When orthorhombic Al₈N₂As₄SbP (Fmm2, No. 42) is calculated with LDA (remark: doubtful: it includes the strain energy of another functional's geometry), the formation energy per atom is -0.49 eV/atom.
We ran GGA-PBE on a neutral silicon antisite on the platinum site (Si_Pt) (next to 6 Si and 4 Ti) in monoclinic titanium platinum silicide (TiPtSi₂) (Pm, No. 6) (32 atoms per supercell) and found that its near-Fermi-level density of states (DOS, window half-width ≈ 0.4 eV) is 0.596 states/eV per atom.
We ran HSE06@PBE on a slab cut parallel to the (001) plane of lead selenide (PbSe) (ca. 9 Å thick, outermost lead exchanged for magnesium) and found that its conduction band minimum below the vacuum level is 4.44 eV.
When B substituting for C in a sheet of C (1 in 32) is calculated with PBE+D3(BJ) (remark: doubtful: the moment doesn't fit the electron count, so bands are partly filled on this k-mesh), the net spin magnetization integrated over the cell is 0.527 Bohr magnetons and the maximum spin magnetic moment on a single atom is 0.015 Bohr magnetons.
We ran GGA-PBEsol on MgAg (R-3m) and found that its lowest Γ-point phonon frequency excluding acoustic modes (imaginary reported as negative) is 121.4 1/cm.
When the (100) surface plane of tetragonal titanium molybdenum nitride (TiMoN) (I4̄m2, No. 119) (t_film = 8.5 Å) is calculated with GGA-PBE, the nearest-neighbor distance averaged over all atoms is 2.051 Å, the slab thickness between the outermost nuclei is 6.894 Å and the shortest nearest-neighbor distance is 1.998 Å.
When hexagonal niobium molybdenum nitride (NbMoN₂) (P6̄m2, No. 187) is calculated with PET-OMAD-S (machine-learned potential), the cell volume per atom is 10.1 Å³/atom.
We ran rev-vdW-DF2 on 2H-MoTe2 (P63/mmc) and found that its computed band-gap energy is 0.73 eV. Experiment gives it a band gap of 0.88 eV (2H, 300 K, infrared measurement at ambient conditions).
When the (10-11) surface of ilmenite CdTiO3 (R-3) (8.7 Å film) is calculated with GGA-PBEsol, the conduction band minimum below the vacuum level is 3.58 eV.
When a neutral aluminum-site vacancy (V_Al) (4-fold site) in tetragonal Ba-Al compound BaAl₄ (I4/mmm, No. 139) (+1.5% biaxial strain in the (001) plane, 25-atom supercell) is calculated with LDA, the near-Fermi-level density of states (DOS, window half-width ≈ 0.4 eV) is 0.333 states/eV per atom.
We ran GGA-PBE on half-Heusler HfNiSi and found that its harmonic mean of the directional hole effective masses is 0.676 m₀.
When antiperovskite Rb₃AuO is calculated with GGA-PBEsol, the cell volume per atom is 32.7 Å³/atom. As measured, it has a volume of 33.29 Å³/atom (diffraction).
We ran GGA-PBEsol on the (112̄0) surface plane of rhombohedral sodium indium sulfide (NaInS₂) (R3̄m, No. 166) (t_film = 5.7 Å) and found that its ionization potential (IP) is 4.92 eV.
We ran GGA-PBEsol on monoclinic ordered Sb₂S₁.₅Te₁.₅ (C2/m, No. 12) and found that its density ρ is 5.776 g/cc, its nearest-neighbor distance averaged over all atoms is 2.789 Å, its a-axis lattice constant is 19.41 Å, its b-axis length is 4.078 Å, its c lattice constant is 7.057 Å and its β (conventional cell) is 96.00 deg.
We ran RPBE on the (010) surface plane of orthorhombic indium gallium aluminum arsenide (InGa₂Al₂As₅) (Imm2, No. 44) (t_film = 8.1 Å) and found that its ionization potential (IP) is 4.84 eV.
We ran PET-OMAD-S+D3(BJ) (machine-learned potential) on monoclinic lead hafnium zirconium sulfide (Pb₄HfZr₃S₁₂) (Pm, No. 6) and found that its transverse acoustic velocity vT in polycrystalline form is 2.101 km/s and its ΘD (elastic) is 249.2 K.
When a neutral tellurium antisite on the selenium site (Te_Se) (site 1 of 2) in trigonal Mo₂SSe₂Te (P3m1, No. 156) (relative to the pure elements, supercell of 24 atoms) is calculated with MACE-MPA-0 (machine-learned potential) (remark: doubtful: it includes the strain energy of another functional's geometry), the formation energy E_f is 0.69 eV.
When a 2D sheet of monoclinic Sn₂Ge₂Se₃Te (Pm, No. 6) (2-layer) is calculated with PBE0@PBE (remark: doubtful), the ionization potential (IP) is 4.55 eV.
We ran GGA-PBEsol on a sheet of Sn6TeSSe10 and found that its harmonic mean of the directional hole effective masses is 0.373 m₀ and its alloy formation energy referenced to the corresponding Sn₃SSe₅ and Sn₃TeSe₅ sheets is 0.184 meV per atom.
When cubic Fe-Mn compound FeMn (Pm3̄m, No. 221) is calculated with LDA, the near-Fermi-level density of states (DOS, window half-width ≈ 0.4 eV) is 1.502 states/eV per atom, the spin polarisation in the vicinity of the Fermi level is 48.99 % and the maximum spin magnetic moment on a single atom is 1.556 Bohr magnetons.
We ran RPBE on neutral lithium at an interstitial site (Liᵢ) in monoclinic indium gallium aluminum oxide (InGa₂AlO₆) (Cm, No. 8) (relative to the pure elements, supercell of 30 atoms) (remark: doubtful: it includes the strain energy of another functional's geometry) and found that its formation energy E_f is 0.38 eV.
When a neutral aluminum-site vacancy (V_Al) in trigonal strontium aluminum silicide (SrAl₂Si₂) (P3̄m1, No. 164) (relative to the pure elements, supercell of 30 atoms) is calculated with PET-MAD-S 1.6 (machine-learned potential), the formation energy E_f is 2.79 eV.
When orthorhombic CuSbS₂ (Pnma, No. 62) is calculated with r²SCAN, the cell volume per atom is 21.0 Å³/atom. Measurements on CuSbS2 (Pnma) find a volume of 20.70 Å³/atom (diffraction).
When tetragonal Co-Pt-Cu compound Co₃Pt₂Cu₃ (P4mm, No. 99) is calculated with r²SCAN (remark: doubtful: it includes the strain energy of another functional's geometry), the formation energy per atom is -0.08 eV/atom.
When SrAl3Ga (I-4m2) is calculated with PET-OMat-S (machine-learned potential), the maximum phonon frequency at Γ (simulation cell) is 344.3 1/cm and the ΔH_mix relative to SrAl₄ (I4/mmm) and SrGa₄ (I4/mmm) is 7.902 meV per atom.
We ran WC on the (001) surface of Au3In (Pmmn) (10.2 Å film) and found that its near-Fermi-level density of states (DOS, window half-width ≈ 0.2 eV) is 0.353 states/eV per atom.
We ran GGA-PBEsol on the (10-10) surface of Pt2Al3 (P-3m1) (7.3 Å film) and found that its work function is 4.66 eV.
We ran GGA-PBE on trigonal ordered Al₀.₇₅Ga₀.₂₅N (P3m1, No. 156) and found that its computed widest DOS gap near the Fermi level EF is 3.130 eV and its computed HOMO-LUMO gap is 3.130 eV. Measurements on Al0.75Ga0.25N (alloy, wurtzite, P63mc) find a band gap of 5.25 eV (film, 300 K, deep-UV photoluminescence).
When monoclinic Ga₃AlP₂Sb₂ (Cm, No. 8) is calculated with r²SCAN, the computed widest DOS gap near the Fermi level EF is 0.422 eV and the computed HOMO-LUMO gap is 0.422 eV.
When a 2D sheet of monoclinic titanium tin selenide (TiSnSe₄) (C2/m, No. 12) (2-layer) is calculated with PBE+D3(BJ), the nearest-neighbor distance averaged over all atoms is 2.591 Å, the thickness t measured between outermost atomic centres is 9.193 Å and the average layer-to-layer distance is 5.992 Å.
When rutile GeO2 (P42/mnm) is calculated with HSE06@PBE, the computed minimum direct band gap is 3.426 eV. Experimentally, GeO2 (P42/mnm) has a band gap of 4.68 eV (rutile, 10 K, optical absorption).
We ran r²SCAN on a neutral tin-site vacancy (V_Sn) in rhombohedral SnGeSeTe (R3m, No. 160) (28 atoms per supercell) and found that its maximum host-atom displacement Δr_max is 0.223 Å.